Computed values

We ran PET-OMAD-S (machine-learned potential) on V3Mo2Rh (P4/mmm) and found that its formation energy from the elements is -0.2 eV atom⁻¹.
When Ag2CdSnSe4 (I-42m) (+4.5% biaxial strain in the (110) plane) is calculated with B1WC, the V/N is 28 A^3/atom.
We ran DFT (PBEsol) on hexagonal Zn4InGaO7 (P6_3/mmc, No. 194) (remark: doubtful) and found that its average electronic part of the relative permittivity is 4.801 and its orientationally averaged refractive index in the long-wavelength limit is 2.191.
We ran HSE06 hybrid DFT on MnSi2 (P4/mmm) and found that its formation energy from the elements is 0.1 eV atom⁻¹.
We ran DFT (PBEsol) on LaAuCuGa (R3m) and found that its directionally averaged resistivity–mean free path product is 13.28 10⁻¹⁶ Ω m², its basal-plane ρλ is 10.67 10⁻¹⁶ Ω m², its ρ × λ parallel to the c axis is 26.00 10⁻¹⁶ Ω m², its Poisson's ratio (Voigt–Reuss–Hill average) is 0.361, its longitudinal sound speed in the polycrystalline material is 3.581 km s⁻¹ and its polycrystalline shear wave velocity is 1.671 km s⁻¹.
When monoclinic RuHCl6 (C2/m, No. 12) (under an applied pressure of 2 GPa) is calculated with PBEsol+DMFT, the maximum long-time d-shell magnetic moment in the paramagnetic phase is 2.196 μB and the largest unscreened (instantaneous) d-shell local moment is 2.565 μB.
We ran DFT-LDA on orthorhombic K3RbI4 (Cmmm, No. 65) and found that its direction-averaged hole mass m_h (harmonic mean) is 1.012 m₀.
When orthorhombic Hf2SnGeO8 (Cmmm, No. 65) is calculated with r2SCAN meta-GGA, the V/N is 12 A^3/atom.
We ran HSE06 hybrid DFT on trigonal Cs3F2Br (P-3m1, No. 164) (biaxially strained by -4.5% in the (10-10) plane) and found that its calculated lowest direct band-gap energy E_dir is 5.571 eV.
When tetragonal Li2ZnGeTe4 (I-42m, No. 121) is calculated with DFT (PBEsol), the V/N is 29 A^3/atom.
We ran CAM-B3LYP on monoclinic KNa2TlBrCl3 (Pm, No. 6) ((001) in-plane biaxial strain of +3%, no out-of-plane cell relaxation) and found that its calculated electronic band gap is 7.3 eV.
We ran r2SCAN meta-GGA on triclinic Sr2TlInBr5Cl (P1, No. 1) and found that its V/N is 38 A^3/atom.
When monoclinic Ba3In2As4 (C2/c, No. 15) is calculated with DFT (PBEsol), the polycrystalline shear wave velocity is 1.891 km s⁻¹ and the Θ_D (elastic) is 199.0 K.
When Ni2In3 (P-3m1) is calculated with r2SCAN meta-GGA, the formation energy from the elements is -0.2 eV atom⁻¹. As measured, it has a formation enthalpy of -104 kJ/mol (at 298 K).
When trigonal Zr2TiSe3Te3 (P3m1, No. 156) is calculated with rVV10, the softest optical mode frequency at q = 0 (negative if unstable) is 20.76 cm⁻¹.
When TlCdBiCl6 (P312) is calculated with MACE-MPA-0 (machine-learned potential) (remark: without LO-TO splitting), the highest optical phonon frequency at Γ is 235 cm⁻¹.